Computed values

crystal & symmetry & case & functional & remark & result & measured \\
\hline
cubic Ag$_2$O(111) surface & Pn$\bar{3}$m, no. 224 & 5.6 Å film & r2SCAN meta-GGA & - & E$_{vac}$ − E$_{VBM}$ 5.40 eV & - \\
2H-Si & - & - & HSE06@PBE & - & calculated bandgap 0.97 eV & band gap 1.2 eV (4-layer polytype, optical transmission) \\
Cd$_3$Hg$_2$STe$_4$ & Cm, no. 8 & - & DFT (PBEsol) & - & volumetric mass density 6.579 g/cm³; mean distance to the closest neighbouring atom 2.699 angstrom; unit cell dimension a 23.48 angstrom; unit-cell edge length b 4.518 angstrom; unit-cell edge length c 6.330 angstrom; conventional unit cell angle β 105.6 deg & - \\
W$_2$Mo$_2$Ge$_3$Si$_5$ & Amm2, no. 38 & - & DFT (PBE) & - & electronic density of states near the Fermi level (within about 0.4 eV) 0.167 states/eV per atom & - \\
TaHfS2Te2 & - & neutral missing Hf atom in a sheet, 36-atom cell & DFT (PBE) & - & electronic density of states near the Fermi level (within about 0.4 eV) 0.420 states/eV per atom & - \\
Pd$_3$PtTe$_4$(10$\bar{1}$0) surface & P$\bar{3}$m1, no. 164 & 10.8 Å film & SevenNet-0 (machine-learned potential) & - & E$_{surf}$ 0.14 J/m2 & - \\
BN & P$\bar{6}$m2, no. 187 & nanosheet, 3 layers & DFT-LDA & - & calculated minimum direct band gap 4.422 eV & BN (hexagonal (layered), P63/mmc): smallest direct gap 6.42 eV (film, 300 K, photocurrent excitation spectroscopy) \\
InGaTeSe & Ima2, no. 46 & - & DFT (PBEsol) & doubtful: the cell and its end members may not have kept one structure & E$_{mix}$ (ref. InGaSe$_2$ and InGaTe$_2$, both I4/mcm) 10.38 meV/atom & - \\
Fe$_3$Co$_2$Ni & P4/mmm, no. 123 & Cu at the Ni position (Cu$_{Ni}$), 1 in 4 & revTPSS & - & electronic density of states near the Fermi level (within about 0.4 eV) 0.828 states/eV per atom; degree of spin polarisation around E$_F$ -64.40 %; total spin magnetic moment of the cell 50.72 Bohr magnetons; maximum local spin moment 2.831 Bohr magnetons & - \\
ordered In$_{0.5}$Al$_{0.5}$Sb(11$\bar{2}$0) surface & R3m, no. 160 & 4.5 Å film & DFT (PBE) & - & conduction band minimum below the vacuum level 3.77 eV & - \\
PdNiSi$_2$(010) surface & P2$_1$/m, no. 11 & 6.8 Å film & DFT (PBEsol) & - & electronic density of states near the Fermi level (within about 0.2 eV) 0.401 states/eV per atom & - \\
MgSiO$_3$ & C2/m, no. 12 & - & MACE-MPA-0+D3(BJ) (machine-learned potential) & - & lowest zone-center optical phonon frequency (negative if imaginary) 164.9 cm^-1 & - \\
ordered Cd$_{0.8}$Zn$_{0.2}$Te(100) surface & Imm2, no. 44 & 6.9 Å film & DFT (PBEsol) & - & E$_{vac}$ − E$_{VBM}$ 5.26 eV & - \\
ordered Ga$_{0.5}$Al$_{0.5}$Sb(11$\bar{2}$0) surface & P3m1, no. 156 & 11.0 Å film & PBE0@PBE & - & calculated minimum direct band gap 2.160 eV & - \\
ordered AlP$_{0.5}$As$_{0.5}$(11$\bar{2}$0) surface & P3m1, no. 156 & 9.9 Å film & DFT (PBE) & - & conduction band minimum below the vacuum level 3.89 eV & - \\
In2GaTe2Se & P3m1 & - & DFT (PBEsol) & - & electronic density of states near the Fermi level (within about 0.2 eV) 0.389 states/eV per atom; G$_H$ 19.17 GPa; E$_{VRH}$ 51.04 GPa; C11 77.69 GPa; C12 36.95 GPa; C13 39.27 GPa & - \\
C54 TiSi$_2$(001) surface & - & 6.4 Å film & DFT (PBE) & - & mean distance to the closest neighbouring atom 2.540 angstrom; separation of the film's two opposite outermost atomic planes 4.318 angstrom; closest atom–atom distance 2.518 angstrom & - \\
Ta$_2$NbSi$_6$(001) surface & C222, no. 21 & 6.6 Å film & DFT (PBEsol) & doubtful: it includes the strain energy of another functional's geometry & E$_{surf}$ 2.63 J/m2 & - \\
TaMo$_2$SbN$_2$ & P4mm, no. 99 & - & PET-OMAD-S (machine-learned potential) & doubtful: the cell is unstable against strain in DFT & G$_H$ 73.61 GPa; E$_{VRH}$ 199.5 GPa; C11 403.0 GPa; C12 170.3 GPa; C13 158.6 GPa; C33 306.4 GPa & - \\
Ta$_2$NbN$_3$ & P$\bar{6}$, no. 174 & neutral Nb vacancy (V$_{Nb}$), 36-atom cell & r2SCAN meta-GGA & - & electronic density of states near the Fermi level (within about 0.4 eV) 0.189 states/eV per atom & - \\
B19 WIr(001) surface & - & 14.6 Å film & r2SCAN meta-GGA & - & calculated bandgap 0.00 eV & - \\
Ti$_2$CN & R$\bar{3}$m, no. 166 & neutral N vacancy (V$_{N}$), 32-atom cell & DFT (PBEsol) & - & electronic density of states near the Fermi level (within about 0.4 eV) 0.324 states/eV per atom & - \\
CuNbO3 & R-3c & (11-20) surface, 5.1 Å film & DFT (PBE) & - & conduction band minimum below the vacuum level 4.15 eV & - \\
In$_4$Al$_2$N$_4$AsP & Cm, no. 8 & - & r2SCAN meta-GGA & - & E$_{mix}$ (ref. In$_2$AlN$_2$P and In$_2$AlN$_2$As, both Cm) 2.214 meV/atom & - \\